Sb₄Te₃SeBr₄ in P3m1, no. 156
functional: r2SCAN+D3(BJ)
K_0: 23 GPa

Mg₄IrCu₂, (0001) thin film, ≈14-Å-thick layer with the outermost Mg substituted by Al, indices in the ordered crystal's lattice basis
functional: HSE06
computed VBM–CBM gap: 0.00 eV

UAu₂ in P6/mmm, no. 191, Ga_{Au}, 1/24 substitution
functional: PBEsol
remark: not the ground state
DOS near E_F (about ±0.4 eV): 1.697 states/eV per atom
spin polarization near the Fermi level: 64.75 %
net magnetic moment of the simulation cell (spin only): 26.59 μB
maximum local spin moment: 2.132 μB

Eu₂PI in R3̄m, no. 166
functional: HISS
magnetic moment: 3.50 Bohr magnetons per atom

cubic indium germanate, P_{In}, 1/8 substitution
functional: PBEsol
computed widest DOS gap near the Fermi level E_F: 1.115 eV
computed energy of the lowest unoccupied state relative to the highest occupied state: 1.115 eV
measured: undoped In2Ge2O7 (C2/m): band gap 4.43 eV

ZnGa₂Se₃Te in C2, no. 5
functional: LDA
heat of formation: -0.50 eV per atom

Ba₃PAs in Cmmm, no. 65, Ge_{As} (4-fold site), 1/6 substitution
functional: r2SCAN
cell length a: 10.81 Å
lattice constant b: 15.96 Å
unit-cell parameter c: 4.542 Å
mean dopant-site bond length (CN = 4): 3.303 Å
volumetric strain based on volume per atom: 0.361 %

TiVO₄ in C222₁, no. 20
functional: HSE06
remark: doubtful
computed VBM–CBM gap: 1.48 eV

LaY₂RhPd₂Sn₃ in Amm2, no. 38, (010) surface, 12.9 Å thick film
functional: r2SCAN
average nearest-neighbor distance ⟨d_NN⟩: 2.842 Å
geometric slab thickness excluding atomic radii: 11.35 Å
shortest nearest-neighbor distance: 2.720 Å

scheelite-type scandium vanadate in I4₁/a, no. 88, (001) surface, 7.9 Å thick film
functional: HSE06
computed VBM–CBM gap: 4.04 eV
measured: bulk ScVO4 (I41/amd): optical gap 3.49 eV (77 K, lowest band of the luminescence excitation spectrum)

Ce2O2S in P-3m1
functional: PBEsol
V/N: 17.6 Å³/atom

SnGeSe4, sheet
functional: r2SCAN
ionization energy: 6.15 eV

Ti₄Rh₃ in R3̄, no. 148, neutral Cᵢ, 28-atom host supercell
functional: r2SCAN+D3(BJ)-ATM
DOS near E_F (about ±0.4 eV): 0.913 states/eV per atom

Pt₇Ag₄ in C2/m, no. 12
functional: PBEsol
heat of formation: -0.01 eV per atom

Hf₂Zr₂S₇Te in Pm, no. 6, Cl_{S} (site 3 of 7), 1/14 substitution
functional: HISS
DOS near E_F (about ±0.4 eV): 0.227 states/eV per atom

BeZn₃S₄ in P4̄3m, no. 215, Al_{Zn}, 1/12 substitution
functional: r2SCAN
substitution energy: 1.70 eV

SrZrPI in R3m, no. 160, (112̄0) surface, 8.1 Å thick film
functional: PBEsol
surface formation energy: 0.70 J m-2

Ti₂Nb₃Ru₅ in C2/m, no. 12
functional: SevenNet-l3i5 (machine-learned potential)
heat of formation: -0.42 eV per atom

ScAu5 in P-62m, (10-10) surface, 8.6 Å film
functional: HSE06
DOS near E_F (about ±0.2 eV): 0.263 states/eV per atom

La₆Sn₂NO in Fm3̄m, no. 225, F_{O}, 1/4 substitution
functional: SOGGA
remark: doubtful: it includes the strain energy of another functional's geometry
substitution energy: 0.87 eV

Mg₃Au₂Ag₂ in R3̄m, no. 166
functional: r2SCAN+SOC
DOS near E_F (about ±0.2 eV): 0.273 states/eV per atom

Ba₄SrInAl₅ in P6̄m2, no. 187, La_{Ba} (14-fold site), 1/12 substitution
functional: vdW-DF3-opt2
remark: doubtful: it includes the strain energy of another functional's geometry
substitution energy: -0.42 eV

PtAuBi2 in R-3m
functional: r2SCAN
heat of formation: -0.09 eV per atom

HgZnSe₂ in Pna2₁, no. 33, (100) surface, 10.7 Å thick film
functional: PBEsol
surface formation energy: 0.25 J m-2

TaW₃Mo₄ in Pmmm, no. 47, vanadium substituting for Mo (next to 8 W), 1/16 substitution
functional: r2SCAN+SOC
DOS near E_F (about ±0.4 eV): 0.435 states/eV per atom

CsRbNa₂Se₂ in P4mm, no. 99, Pb_{Na}, 1/8 substitution
functional: HSE06
remark: doubtful: it includes the strain energy of another functional's geometry
substitution energy: 2.63 eV

Ti₅Cu₃ in P4/mmm, no. 123
functional: LDA
DOS near E_F (about ±0.4 eV): 0.970 states/eV per atom

Ta₂Mo₂CN in P3̄m1, no. 164, (112̄0) surface, 9.3 Å thick film
functional: HSE03+SOC
DOS near E_F (about ±0.2 eV): 0.475 states/eV per atom

In₂TeMoO₈ in Cmmm, no. 65, (010) surface, 6.9 Å thick film
functional: mBEEF
E_vac − E_CBM: 4.89 eV

Cd₃ZnS₃Te in P1, no. 1, neutral V_{Te} (next to 2 Cd and 2 Zn), 32-atom host supercell
functional: HSE06
computed widest DOS gap near the Fermi level E_F: 1.812 eV
computed energy of the lowest unoccupied state relative to the highest occupied state: 1.812 eV

Cs2PtIClBr2 in Pm
functional: PET-OMat-S (machine-learned potential)
G_H: 4.51 GPa
E_VRH: 11.29 GPa
largest normal-mode wavenumber at the simulation cell's Brillouin-zone center: 287.5 cm^-1
excess enthalpy over a mechanical mixture of Pmm2 Cs₂PtCl₂Br₂ and Pmm2 Cs₂PtI₂Br₂: 1.528 meV atom⁻¹
Poisson's ratio from the Hill-averaged bulk and shear moduli: 0.251
polycrystalline P-wave velocity: 1.818 km/s

Cs₂ZnCl₃F₂ in Amm2, no. 38
functional: SevenNet-l3i5 (machine-learned potential)
K_0: 11 GPa